Calculated properties

antiperovskite Cr<sub>3</sub>GaN in No. 221
functional: LDA
volume: 10.5 Å³/atom

hexagonal W<sub>3</sub>VS<sub>4</sub>Se<sub>4</sub> in No. 187
functional: PBE+D3(BJ)
volume: 18.3 Å³/atom

hexagonal PbSi<sub>4</sub>C<sub>7</sub> in No. 174, under uniaxial strain of +0.75% in the [1-100] direction
functional: PBE+D3(BJ)
volume: 13.5 Å³/atom

CdI2-type HfSe<sub>2</sub>
functional: PBE+D3(BJ)
volume: 24.3 Å³/atom

tetragonal Al<sub>2</sub>AsN in No. 123, under uniaxial strain of -1.5% in the [100] direction
functional: r2SCAN
volume: 13.4 Å³/atom

monoclinic HoGdPt<sub>2</sub>Ge<sub>4</sub> in No. 12
functional: PBE+U
volume: 19.8 Å³/atom

tetragonal YIn<sub>4</sub>N<sub>5</sub> in No. 87
functional: r2SCAN
volume: 13.1 Å³/atom

Hf2WSiO8 in Pm
functional: PET-OMat-S (machine-learned potential)
volume: 11.4 Å³/atom

monoclinic Rb<sub>2</sub>Ni<sub>2</sub>O<sub>3</sub>F<sub>2</sub> in No. 12
functional: PBE+U
volume: 18.4 Å³/atom

low-temperature Li<sub>3</sub>AsO<sub>4</sub>, under uniaxial strain of +2.4% in the [001] direction
functional: PBEsol
volume: 10.7 Å³/atom

tetragonal ZrSn<sub>2</sub>HfO<sub>8</sub> in No. 82
functional: SevenNet-0 (machine-learned potential)
volume: 11.8 Å³/atom

orthorhombic ZnCdNb<sub>2</sub>O<sub>7</sub> in No. 74
functional: MACE-MPA-0 (machine-learned potential)
volume: 13.1 Å³/atom

monoclinic HfZr<sub>2</sub>TiN<sub>4</sub> in No. 12, under uniaxial strain of -1% in the [001] direction
functional: r2SCAN
volume: 11.3 Å³/atom

sinoite (Si<sub>2</sub>N<sub>2</sub>O), under uniaxial strain of -1.2% in the [100] direction
functional: LDA
volume: 11.7 Å³/atom
experimental value: unstrained Si2N2O (Cmc21): volume = 11.81 Å³/atom (diffraction)

cementite-type Pd<sub>3</sub>P, under uniaxial strain of -0.8% in the [010] direction
functional: PET-OMAD-S (machine-learned potential)
volume: 14.2 Å³/atom
experimental value: unstrained Pd3P (Pnma): volume = 14.35 Å³/atom (diffraction)

tetragonal Cu<sub>2</sub>InGaSe<sub>4</sub> in No. 121, under uniaxial strain of +2.25% in the [001] direction
functional: PBE
volume: 24.2 Å³/atom

ζ-Mn2N in Pbcn, -1.2% uniaxial strain along [001]
functional: PBE
volume: 9.7 Å³/atom

trigonal TiWS<sub>3</sub>Se in No. 156
functional: LDA
volume: 17.8 Å³/atom

rhombohedral Zn<sub>2</sub>SSe in No. 166
functional: MACE-MPA-0 (machine-learned potential)
volume: 17.9 Å³/atom

In3GaN4 in R3m
functional: PBE
volume: 15.0 Å³/atom

rock-salt BaSe
functional: PBEsol
volume: 35.1 Å³/atom
experimental value: volume = 35.94 Å³/atom (diffraction)

monoclinic HfTiO<sub>4</sub> in No. 8, +1% (010) biaxial strain
functional: PBE
volume: 13.8 Å³/atom

monoclinic BiTaSe<sub>4</sub> in No. 8
functional: PBE
volume: 29.2 Å³/atom

NaAgClI in P4/mmm
functional: PBEsol
volume: 25.7 Å³/atom

orthorhombic LaAlO<sub>3</sub> in No. 74, at 4.5 GPa
functional: PET-OMAD-S+D3(BJ) (machine-learned potential)
volume: 10.5 Å³/atom
experimental value: LaAlO3 (Pm-3m) at ambient pressure: volume = 11.11 Å³/atom (diffraction)

orthorhombic InGa<sub>2</sub>Sb<sub>3</sub> in No. 44, +2% (001) biaxial strain
functional: PBEsol
volume: 31.1 Å³/atom

1T-RhTe<sub>2</sub> in No. 164
functional: PBE
volume: 26.2 Å³/atom
experimental value: RhTe2 (Pa-3): volume = 22.27 Å³/atom (diffraction)

Ni2Al5 in I4/mmm
functional: PBE
volume: 14.0 Å³/atom

CaPbF4 in R-3m
functional: LDA
volume: 14.4 Å³/atom

trigonal Sc<sub>3</sub>C<sub>2</sub>F in No. 164, P3m1 site ordering, fraction of unlike pairs = 33%
functional: PBEsol
volume: 12.9 Å³/atom

Gd2O2Se in P-3m1, -0.75% uniaxial strain along [0001]
functional: PBEsol
volume: 17.4 Å³/atom
experimental value: unstrained Gd2O2Se (P-3m1): volume = 17.81 Å³/atom (diffraction)

tetragonal HgZnSiSe<sub>4</sub> in No. 82
functional: PET-OMAD-S (machine-learned potential)
volume: 25.2 Å³/atom